YSbO4 [I41/amd] / MACE-MPA-0 (machine-learned potential) (remark: without LO-TO splitting) / ω_max(Γ): 768 cm-1
1T-TaS2 / PBE+D3(BJ) (remark: without LO-TO splitting) / ω_max(Γ): 376 cm-1 [observed: TaS2 (2H, P63/mmc): highest zone-centre phonon = 400 cm⁻¹ (Raman spectroscopy)]
InSc2BN4 [Cm] / SevenNet-0 (machine-learned potential) (remark: without LO-TO splitting) / ω_max(Γ): 1503 cm-1
KYHf2O6 [Amm2] / MACE-MPA-0 (machine-learned potential) (remark: without LO-TO splitting) / ω_max(Γ): 776 cm-1
Sn2HfTiO6 [I4mm] / r2SCAN meta-GGA (remark: without LO-TO splitting) / ω_max(Γ): 831 cm-1
KCuH2O2 [C2] / MACE-MPA-0+D3(BJ) (machine-learned potential) (remark: without LO-TO splitting) / ω_max(Γ): 3512 cm-1
zinc-blende InAs, under biaxial strain of -2.4% in the (001) plane, other dimensions fixed / PET-OMAD-S+D3(BJ) (machine-learned potential) (remark: without LO-TO splitting) / ω_max(Γ): 235 cm-1 [observed: unstrained InAs (F-43m): highest zone-centre phonon = 214.8 cm⁻¹]
RbCdBr3 [Pm-3m] / PBE+D3(BJ) (remark: without LO-TO splitting) / ω_max(Γ): 162 cm-1
TaNbGe [P3m1] / PET-OMAD-S (machine-learned potential) (remark: without LO-TO splitting) / ω_max(Γ): 256 cm-1
Mg4SnSiO8 [P3m1], uniaxial [0001] strain of +1.5% / DFT (PBEsol) (remark: without LO-TO splitting) / ω_max(Γ): 875 cm-1
hexagonal-diamond Ge [P63/mmc], [11-20], [0001] shear strain component = +1.2% / DFT (PBEsol) (remark: without LO-TO splitting) / ω_max(Γ): 288 cm-1 [observed: unstrained Ge (4-layer polytype, P63/mmc): highest zone-centre phonon = 299 cm⁻¹ (powder, Raman)]
NiSi2 [Fm-3m], -1.5% biaxial strain in the (001) plane / DFT-LDA (remark: without LO-TO splitting) / ω_max(Γ): 355 cm-1
GaAl2NP2 [P3m1] / DFT (PBE) (remark: without LO-TO splitting) / ω_max(Γ): 559 cm-1
HfO2 [P42/mnm], on the lattice of TiO2 / PET-OMat-S (machine-learned potential) (remark: without LO-TO splitting) / ω_max(Γ): 989 cm-1 [observed: unstrained HfO2 (P21/c): highest zone-centre phonon = 773 cm⁻¹ (Raman scattering)]
TiSnSi2O8 [Immm] / rigid-ion Morse (force field) (remark: without LO-TO splitting) / ω_max(Γ): 988 cm-1
PtAu7 [Fm-3m] / DFT (PBE) (remark: without LO-TO splitting) / ω_max(Γ): 148 cm-1